O5 Ta1 V1 [Cm, #8]; mBJ; computed band gap: 2.40 eV
Ge2 Ni3 Zn3 [Pmm2, #25], +3.38% [001]/[010] shear strain; vdW-DF-C09; computed band gap: 0.00 eV
SnZn3S2Se2, sheet; HSE06; computed band gap: 1.37 eV
La4 O1 S5 [Cm, #8], -3.6% equibiaxial strain in (001), other strain components zero; HSE06@PBE; computed band gap: 3.18 eV
O3 Sr1 Ti1 [Amm2, #38], fixed BaTiO3 cell; GW (G₀W₀@PBE); computed band gap: 4.28 eV [observed: unstrained O3 Sr1 Ti1 (Pm-3m): band gap = 3.2 eV (powder, photoelectrochemical photocurrent spectrum)]
Ga2AlPAs2 [P3m1], -1.5% biaxial strain in the (11-20) plane; GW (G₀W₀@PBE); computed band gap: 1.49 eV
Na1 O1 [Immm, #71], biaxially strained by -1.2% in the (010) plane; HSE06@PBE; computed band gap: 3.83 eV
S1 Si1 Sn1 [P4/nmm, #129]; HSE06; computed band gap: 0.00 eV
Hf1 Ir1 O8 Ru2 [C2/m, #12], uniaxial strain ∥ [100]: +1.2%; PBE; computed band gap: 0.00 eV
Al1 O4 Ta1 [C2/m, #12], uniaxial strain ∥ [010]: +4.5%; PBE; computed band gap: 3.92 eV
Bi1 La2 O6 Ru1 [R3, #146], at 7.5 GPa; HSE06; computed band gap: 0.00 eV
CoSi [Pnma]; AM05; computed band gap: 0.00 eV